DFT results

Compound & Symmetry & Method & Remark & Result & lab value \\
\hline
Ba3MnNb2O9 & P-3m1 & DFT-PBE & - & volume 14 Å³ per atom & volume 13.93 Å³/atom (diffraction) \\
AuK & Fm-3m & DFT-HSE06 & - & calculated lowest direct bandgap 2.65 eV & - \\
F3Mn2 & P-31m & r²SCAN+U & - & magnetic moment 0.0 μB per atom & - \\
AlB6V2 & R-3m & DFT-PBE & - & mass density 4.46 g/cm³; energy above the convex hull of competing phases 23 meV atom⁻¹; E_coh 6.23 eV/atom; N(EF) 0.38 per eV per atom & - \\
Mg3PoSe2 & Cmc21 & r²SCAN+rVV10 & - & mass density 4.17 g/cm³; E_coh 3.39 eV/atom & - \\
Bi3Cd3La & P63/mmc & DFT-r2SCAN & - & mass density 7.70 g/cm³; energy above the convex hull of competing phases 50 meV atom⁻¹; E_coh 2.34 eV/atom; N(EF) 0.02 per eV per atom & - \\
I6S2Sn5 & C2/m & an optimally tuned hybrid (PBE-based, with a spin-orbit correction) & - & calculated difference between the minimum direct gap and the fundamental gap with the optimally tuned hybrid functional 0.02 eV & - \\
HKO4S & P21 & DFT-r2SCAN & - & mass density 2.34 g/cm³; E_coh 4.16 eV/atom & HKO4S (mercallite, Pbca): density 2.32 g/cm³ \\
AuC2CsN2 & R-3m & r²SCAN+rVV10 & - & ΔEf -0.1 eV/atom & - \\
Ba3Fe2O6 & I4/mmm & DFT-r2SCAN & - & maximum local magnetic moment 3.57 μB; magnetic polarization J 0.00 T; lowest energy among non-FM spin configurations, referenced to FM -227 meV per magnetic atom & - \\
O6Tm3Y & R3 & DFT-PBE & - & ΔEf -3.6 eV/atom & - \\
Cl6FeK2Li & P21/c & r²SCAN+U+rVV10 & - & maximum local magnetic moment 4.08 μB; magnetic polarization J 0.00 T; lowest energy among non-FM spin configurations, referenced to FM -7.1 meV per magnetic atom & - \\
F8Mo2Sn & Cm & r²SCAN+U & - & volume 18 Å³ per atom & - \\
Cs2F6Th & P-3 & DFT-PBEsol & - & mass density 5.21 g/cm³ & - \\
O6Ra2SrW & I4/m & DFT-r2SCAN & - & ΔEf -2.9 eV/atom & - \\
BiGdO6Ra2 & Fm-3m & DFT-r2SCAN & - & ΔEf -2.6 eV/atom & - \\
Nb3S6Sn & P6322 & DFT-PBE & - & bulk modulus 61 GPa & - \\
F4NaTi & Fdd2 & r²SCAN+U & - & mass density 3.10 g/cm³; energy above the convex hull of competing phases 39 meV atom⁻¹ & - \\
Yb2VO4 & P42/ncm & r²SCAN+U & - & volume 12 Å³ per atom & - \\
PbS2O7 & P-1 & an optimally tuned hybrid (PBE-based, with a spin-orbit correction) & - & calculated difference between the minimum direct gap and the fundamental gap with the optimally tuned hybrid functional 0.14 eV & - \\
Ga3Gd6Pd & C2/m & DFT-r2SCAN & - & mass density 8.30 g/cm³; energy above the convex hull of competing phases 38 meV atom⁻¹; E_coh 4.25 eV/atom; N(EF) 0.72 per eV per atom & - \\
CaLa2S4 & I-42d & DFT-PBE & - & mass density 4.50 g/cm³; energy above the convex hull of competing phases 13 meV atom⁻¹; E_coh 5.41 eV/atom & CaLa2S4 (I-43d): density 4.524 g/cm³ \\
PrW2B6 & Immm & DFT-PBE & - & ΔEf -0.4 eV/atom & - \\
F12Li5Ni2 & C2 & r²SCAN+U & the magnetic order is undecided & magnetic moment 0.1 μB per atom & - \\